First-principles data

We ran HSE06 on CrZn3 in #139 (ferromagnetic (001) planes stacked antiferromagnetically) and found that its calculated bandgap energy is 0.00 eV.
We ran mTASK on Y2Si2O7 (YPS) in #227 (+0.5% axial strain in the [110] direction) (remark: doubtful) and found that its conduction-band effective mass is 1.42 m_e.
We ran PET-MAD-S 1.6 (machine-learned potential) on HgPb2SnS4 in #65 and found that its formation energy per atom is -0.47 eV atom⁻¹.
When MgCd4Zn2Te7 in #44 (-1% axial strain in the [100] direction) is calculated with HSE06, the calculated smallest direct gap is 1.806 eV.
When Sb2Te3 (diantimony tritelluride) in #166 ((10-10) biaxial strain, ε = +0.75%) is calculated with LDA, the DOS within ~0.2 eV of E_F is 0.271 states/eV per atom.
When VNb9 in P4/mmm is calculated with GFN1-xTB (tight binding), the mean atomic volume is 17.8 Å³ per atom.
When Fe6GaTl in #123 ((001) biaxial strain, ε = +1.5%) is calculated with LDA, the mean atomic volume is 12.2 Å³ per atom.
When Ga2BPAs2 in Imm2 (+2% biaxial strain in the (001) plane) is calculated with HSE06, the maximum first-shell B–neighbour separation r_max is 2.157 Å and the strain perpendicular to the (001) plane is -1.380 %.
We ran PBEsol on PbHgSeTe in #156 and found that its mean atomic volume is 36.4 Å³ per atom.
When S in Pnnm (+3% biaxial strain in the (001) plane) is calculated with rev-vdW-DF2, the m_h* (harmonic average over directions) is 1.402 m_e, the strain energy E_s is 2.832 meV/atom and the average in-plane stress (tensile positive) is 0.611 GPa.
We ran r2SCAN on A15 V3Ir ((110) biaxial strain, ε = -1.2%) and found that its mean atomic volume is 13.3 Å³ per atom. In experiments on unstrained V3Ir (Pm-3n), the volume is 13.70 Å³/atom (diffraction).
We ran r2SCAN on Sc3Ag3VS8 in #166 and found that its DOS within ~0.4 eV of E_F is 0.366 states/eV per atom, its spin polarization ratio near the Fermi energy is 50.31 % and its largest atomic spin magnetic moment is 1.355 μB.
We ran r2SCAN on YNiGe2 in #63 and found that its formation energy per atom is -0.76 eV atom⁻¹.
We ran AM05 on CuPo in #216 and found that its DOS within ~0.2 eV of E_F is 0.742 states/eV per atom and its Fermi velocity averaged over the Fermi surface is 6.296 10⁵ m/s.
We ran GW (G₀W₀@PBE) on Ge2SeTe in P21/m (+3.38% shear strain between [100] and [010]) (remark: doubtful: the step to a band edge, which was taken from another method's bands, may not hold here) and found that its calculated smallest direct gap is 0.413 eV.
We ran HSE06 on orthorhombic potassium metaniobate (under +4.5% shear between [001] and [100]) (remark: doubtful: the cells may differ in a second way, such as a distortion that only some of them made, so their differences needn't come from the stated change) and found that its calculated bandgap energy is 3.70 eV.
We ran PBEsol on Cs3SO4H in #215 and found that its static dielectric constant ε_0 is 7.5.
When Ti2AlSi2 in #71 is calculated with GAM, the formation energy per atom is -0.78 eV atom⁻¹.
When Mg4PdZn2 in #166 is calculated with r2SCAN, the formation energy per atom is -0.24 eV atom⁻¹.
When Sr2ZrRuO6 in #225 is calculated with PBEsol, the min. optical phonon freq. at Γ (imag. as negative) is -125.9 cm^-1.
When HfTiGe in P-62m is calculated with r2SCAN, the lattice parameter a is 7.047 Å, the c lattice constant is 3.688 Å, the density is 9.390 g cm⁻³, the average nearest-neighbor distance is 2.674 Å, the shortest Ti–neighbor distance in the first coordination shell is 2.551 Å and the maximum first-shell Ti–neighbour separation r_max is 2.691 Å.
When Ba2CaB2Se6 in #12 is calculated with N12, the m_h* (harmonic average over directions) is 0.571 m_e.
When CSe2 (carbon diselenide) in #136 (2 GPa) is calculated with r2SCAN+D3(BJ), the mean atomic volume is 25.2 Å³ per atom.
We ran TASK on SrO2 in Pnma and found that its strong-absorption onset (α = 10 μm⁻¹) is 7.697 eV, its power reflection coefficient at 589 nm is 5.108 %, its refractive index at a wavelength of 589 nm is 1.584, its optical extinction coefficient at a wavelength of 589 nm is 0.000, its refractive index at a wavelength of 193 nm is 1.687 and its optical extinction coefficient at a wavelength of 193 nm is 0.026.
We ran HSE06 on Ca2PtNi3 in R-3m and found that its formation energy per atom is -0.36 eV atom⁻¹.
We ran PBEsol on CuAlBr4 (cuprous aluminum tetrabromide) in #82 and found that its compression modulus is 9 GPa.
We ran HSE06 on ZnY2Pd3 in #123 ((001) biaxial strain, ε = +2%) and found that its mean atomic volume is 19.5 Å³ per atom.
When Cs2RbIrO6 in Fm-3m is calculated with LDA, the formation energy per atom is -1.44 eV atom⁻¹.
We ran HSEsol on PbCoS2 in P4/nmm (spins ferromagnetic) (remark: doubtful) and found that its net magnetization is 0.35 μB per atom.
When BaYAlO4 in I4mm is calculated with SevenNet-l3i5 (machine-learned potential), the formation energy per atom is -3.04 eV atom⁻¹.
We ran r2SCAN on Ru6CoCu in #200 and found that its mean atomic volume is 13.4 Å³ per atom.
When In2Ga3As5 in #44 is calculated with HSE06, the calculated smallest direct gap is 0.802 eV. When Ga0.6In0.4As (alloy, F-43m) is measured, the band gap is 0.9 eV (polycrystal, direct, n-type, extrapolated to 0 K, optical absorption).